Calculated properties

We ran PBE on CaGeMoO6 (space group P312) and found that its effective mass of electrons is 0.79 m0. When an ultrathin sheet of Br₃Ti (uniaxial ε = +1.5% along the shortest lattice translation) is calculated with PBEsol, the density of states N(E) averaged over approximately E_F ± 0.2 eV is 0.572 states/eV per atom, the degree of spin polarisation around E_F is 99.89 %, the largest local spin magnetic moment μ_spin is 0.781 μ_B, the strain energy per atom is 0.870 meV/atom and the σ_2D (uniaxial, tensile positive) is 0.406 N/m. We ran rev-vdW-DF2 on an ultrathin sheet of Hf₂S₆Ti and found that its ionization potential is 6.27 eV. We ran HSE06 on NbZrCrN3 (space group P3m1) and found that its largest local spin magnetic moment μ_spin is 2.379 μ_B. We ran PBEsol on ordered AlSb₀.₂₅P₀.₂₅As₀.₅ (space group Pm, monoclinic) (+1.5% [001] uniaxial strain, lateral dimensions fixed) (remark: without LO-TO splitting) and found that its ω_max(Γ) is 392 1/cm. We ran SevenNet-l3i5 (machine-learned potential) on C₃GeSi₂ (space group P3m1, trigonal) and found that its mean atomic volume is 11.5 Å³/atom. We ran PBE+D3(BJ) on Br₄InNa (space group P3m1, trigonal) (-0.5% uniaxial strain parallel to [112̄0]) and found that its wavenumber of the lowest-lying optical phonon at the Brillouin zone centre (negative if imaginary) is 31.62 1/cm. We ran PET-OMAD-S (machine-learned potential) on an ultrathin sheet of OSn (uniaxial ε = +1% along the shortest lattice translation) and found that its strain energy per atom is -0.008 meV/atom and its σ_2D (uniaxial, tensile positive) is -0.013 N/m. We ran r2SCAN on AlN₃Sc₂ (space group P3̄m1, trigonal) and found that its mean atomic volume is 10.4 Å³/atom. When Cd₂Pb₂SnTe₅ (space group R3m, rhombohedral) is calculated with PET-OMat-S (machine-learned potential), the mean atomic volume is 32.2 Å³/atom. When BaH₂Te₂Ti (space group Pmm2, orthorhombic) ((100) in-plane biaxial strain of +2.25%, no out-of-plane cell relaxation) is calculated with PBE, the average distance from each atom to its closest neighbor is 2.380 Å, the shortest H–X distance (X in the first shell) is 1.813 Å and the maximum first-shell bond length around hydrogen is 2.062 Å. When CaMgSi (space group Pnma) (+2.4% uniaxial strain along [001]) is calculated with PBE, the maximum first-shell bond length around silicon is 3.208 Å and the average strain perpendicular to the loading direction is -0.507 %. We ran PBE on Fe3AlO6 (space group R3) (+1.6% uniaxial strain along [0001], other dimensions held) and found that its average distance from each atom to its closest neighbor is 1.920 Å, its shortest Al–X distance (X in the first shell) is 1.894 Å and its maximum first-shell bond length around aluminum is 1.990 Å. We ran PBE+D3(BJ) on ordered NaSbTe₀.₅Se₁.₅ (space group Pm, monoclinic) ((001) in-plane biaxial strain of -3%, no out-of-plane cell relaxation) and found that its computed bandgap is 0.91 eV. We ran PBE on BHf₄Mo₂N (space group P3̄m1, trigonal) (at 16 GPa) and found that its lattice parameter a is 3.108 Å, its lattice parameter c is 14.16 Å, its crystal density is 13.04 g/cm3, its average distance from each atom to its closest neighbor is 2.399 Å, its shortest B–X distance (X in the first shell) is 2.306 Å and its maximum first-shell bond length around boron is 2.306 Å. We ran PBEsol on CdMg3S2Se2 (space group Cmm2) (-0.75% biaxial strain in the (001) plane) and found that its mean atomic volume is 24.7 Å³/atom. When α-NaS (+1% uniaxial strain parallel to [112̄0]) is calculated with PET-MAD-S 1.6 (machine-learned potential), the mean atomic volume is 22.4 Å³/atom. Measurements on unstrained NaS (R-3m) find a volume of 26.23 Å³/atom (diffraction). When Hf₂S₈SnZr (space group P2/m, monoclinic) is calculated with PBE+D3(BJ), the lattice parameter a is 6.306 Å, the b-axis length is 3.624 Å, the lattice parameter c is 11.54 Å, the crystal density is 5.186 g/cm3, the average distance from each atom to its closest neighbor is 2.548 Å and the conventional unit-cell parameter β is 90.80 deg. We ran PBEsol+D3 on Ga3AlP4 (space group Amm2) (+1% biaxial strain in the (001) plane) and found that its computed bandgap is 1.39 eV. We ran SevenNet-l3i5+D3(BJ) (machine-learned potential) on KNbCl6 (space group F-43m) (+2.4% biaxial strain in the (001) plane) and found that its mean atomic volume is 30.3 Å³/atom. When rock-salt CTa (space group Fm3̄m, cubic) is calculated with PBEsol, the C44 is 180.3 GPa, the polycrystalline Poisson's ratio ν (Hill average) is 0.230, the longitudinal sound speed in the polycrystalline material is 6.664 km s⁻¹, the S-wave velocity of the polycrystalline material is 3.945 km s⁻¹ and the Debye temperature derived from elastic moduli is 585.4 K. As measured, it has a C44 of 190 GPa (B1, single crystal, neutron data), a Poisson's ratio of 0.24 (experiment of Brown et al. 1966) and a Debye temperature of 616 K (NaCl type, calorimetric). We ran PBE on CN₂Ta₂V (space group Amm2, orthorhombic) and found that its enthalpy of formation is -0.86 eV atom⁻¹. We ran PET-OMat-S (machine-learned potential) on Co₃PtSi₈ (space group C2/m, monoclinic) and found that its wavenumber of the lowest-lying optical phonon at the Brillouin zone centre (negative if imaginary) is 85.90 1/cm. When CeGeNi₄ (space group Cmmm, orthorhombic) is calculated with PBE, the crystal density is 8.613 g/cm3, the average distance from each atom to its closest neighbor is 2.509 Å, the lattice parameter a is 5.058 Å, the b-axis length is 8.354 Å, the lattice parameter c is 4.083 Å and the mean Ge-site bond distance (CN = 8) is 2.462 Å. When NO₂SrTa (space group Pmm2, orthorhombic) is calculated with PBEsol, the ΔE (vs. I4/mcm phase) is 23.06 meV/atom. We ran PBE on BaCu₂O₂ (space group I4₁/amd, tetragonal) (-3% (100) biaxial strain) and found that its effective mass of electrons is 0.34 m0. When PbSnO3 (space group P4mm) (at 4 GPa) is calculated with MS2 (remark: doubtful: it includes the strain energy of another functional's geometry), the enthalpy relative to the Pm3̄m phase is -16.52 meV/atom. When MnO₃SrTl (space group Cmce, orthorhombic) is calculated with r2SCAN, the net magnetization is 0.67 Bohr magnetons per atom. When S₂Se₂TaW (space group P3m1, trigonal) (-1.5% (0001) biaxial strain) is calculated with LDA, the density of states N(E) averaged over approximately E_F ± 0.2 eV is 0.440 states/eV per atom. We ran revPBE on Si3C2Ge (space group I-4m2) and found that its mean atomic volume is 13.7 Å³/atom. We ran HSEsol on wurtzite ZnS (space group P63mc) (started as wurtzite) and found that its computed bandgap is 3.30 eV. In experiments on it, the band gap is 3.91 eV (2H, 2 K, gap at Gamma). When ordered W₀.₇₅Mo₀.₂₅STe (space group P3m1, trigonal) (-2% (0001) biaxial strain) is calculated with rev-vdW-DF2 (remark: doubtful), the strain energy per atom is 12.19 meV/atom.